| Crystal | Symmetry | Case | Functional | Cell volume per atom [Å3/atom] | measured |
|---|---|---|---|---|---|
| Pt<sub>4</sub>Ni<sub>4</sub>Ge<sub>3</sub>Ti<sub>5</sub> | Pm | - | DFT (PBEsol) | 14.0 | - |
| Ga<sub>3</sub>PAsSb | P3m1 | - | PET-OMat-S (machine-learned potential) | 24.8 | - |
| Ge<sub>3</sub>C | P2/m | biaxially strained by +1.2% in the (001) plane | r2SCAN meta-GGA | 17.8 | - |
| Mo<sub>4</sub>WAs<sub>3</sub>P<sub>2</sub> | Cm | biaxially strained by -1% in the (010) plane | SevenNet-0 (machine-learned potential) | 15.9 | - |
| TlKO<sub>2</sub> | Fd-3m | - | PET-OMat-S (machine-learned potential) | 28.9 | - |
| InGaO3 | R3c | +3% uniaxial strain along [0001] | DFT (PBEsol) | 11.2 | unstrained InGaO3 (P63/mmc): volume 11.42 Å³/atom (diffraction) |
| Mo<sub>2</sub>WVSi<sub>8</sub> | I-4m2 | - | PET-OMAD-S (machine-learned potential) | 13.1 | - |
| Ti5Nb2N7 | C2/m | C2/m order with 38% unlike pairs | PET-OMat-S (machine-learned potential) | 10.0 | - |
| hcp Cu | - | biaxially strained by +3% in the (11-20) plane | DFT (PBEsol) | 11.7 | unstrained Cu (Fm-3m): volume 11.79 Å³/atom (293 K, diffraction) |
| SnCo<sub>2</sub>Si | Imm2 | biaxially strained by -3% in the (100) plane | MACE-MPA-0 (machine-learned potential) | 14.3 | - |
| NbZrSiGe | Pmm2 | at 6 GPa | DFT-LDA | 16.2 | - |
| Ru<sub>2</sub>CaSrO<sub>6</sub> | Imm2 | - | DFT-LDA | 11.2 | - |
| B3 AlP | - | - | GFN1-xTB (tight binding) | 21.5 | - |
| Cd<sub>4</sub>Se<sub>3</sub>S | P-43m | - | DFT (PBEsol) | 27.1 | - |
| rutile (TiO<sub>2</sub>) | - | - | GFN1-xTB (tight binding) | 9.3 | volume 10.40 Å³/atom (diffraction) |
| PdNi | P6<sub>3</sub>/mmc | - | DFT (PBE) | 13.4 | - |